Computed values

hexagonal ZnSe, Al atom occupying a Zn lattice site, under +2% of biaxial strain in the (0001) plane, 5.56% Al | DFT-PBE | calculated widest gap near the Fermi level: 1.072 eV | calculated gap between filled and empty levels: 0.000 eV [lab value: undoped ZnSe (wurtzite, P63mc): band gap = 2.8 eV]
orthorhombic FeNi$_{2}$ in #47, (110)-oriented surface, 8.1 Å film | DFT (LDA) | work function: 5.0 eV
orthorhombic ordered NbW$_{0.5}$Mo$_{0.5}$ in #65, (010)-oriented surface, 4.5 Å film | DFT (LDA) | work function: 4.8 eV
tetragonal ordered Ge$_{0.5}$Si$_{2.5}$N$_{4}$ in #82 | RPBE | calculated widest gap near the Fermi level: 3.611 eV | calculated gap between filled and empty levels: 3.611 eV
CdCl2 in R-3m, sheet, 1 layer | DFT-r2SCAN | electron affinity: 3.8 eV
orthorhombic ordered Ta$_{0.5}$Nb$_{0.5}$C in #51, Pb atom occupying a Nb lattice site, 1 in 8 | RPBE (remark: doubtful: it includes the strain energy of another functional's geometry) | substitution energy: 7.6 eV
AlN in Fm-3m | DFT-r2SCAN | volume: 8 Å³ per atom [lab value: AlN (P63mc): volume = 10.43 Å³/atom (diffraction)]
hexagonal TaMoS$_{4}$ in #187, Sb atom occupying a Mo lattice site, 1 in 4 | optB88-vdW (remark: doubtful: it includes the strain energy of another functional's geometry) | substitution energy: 5.0 eV
triclinic SnSi$_{5}$C$_{4}$Ge$_{2}$ in #1, neutral Si vacancy (site 2 of 5), 24-atom cell | DFT-PBEsol | mean outward shift of the defect site's first shell of neighbours: -0.460 Å | largest shift of a host atom: 1.877 Å
W2SeTe3 in Pm, neutral H interstitial, 24-atom cell | rev-vdW-DF2 | density of states within about 0.4 eV of the Fermi level: 0.292 states/eV per atom
monoclinic SnZrF$_{6}$ in #13, free-standing 2D crystal, 2 layers | rev-vdW-DF2 | ionization potential: 6.6 eV
WSnTeSe3 in C2/m | DFT-PBEsol (remark: doubtful: the cell and its end members may not have kept one structure) | energy of mixing from WSnTe4 and WSnSe4 in the Imma structure: -3.147 meV/atom
cubic K$_{2}$TaBiO$_{6}$ in #225 | DFT-r2SCAN (remark: doubtful: the cell and its end members may not have kept one structure) | energy of mixing from KTaO3 and KBiO3 in the Pm-3m structure: -1.638 meV/atom
tetragonal GaNO$_{4}$ in #82, (100)-oriented surface, 9.1 Å film | DFT-r2SCAN (remark: doubtful: it includes the strain energy of another functional's geometry) | surface energy: -0.5 J/m²
hexagonal ordered W$_{0.5}$Mo$_{0.5}$Te$_{2}$ in #187 | rev-vdW-DF2 | calculated widest gap near the Fermi level: 0.742 eV | calculated gap between filled and empty levels: 0.742 eV
orthorhombic Ge$_{5}$Si in #44 | GLLB-SC | calculated band gap: 0.6 eV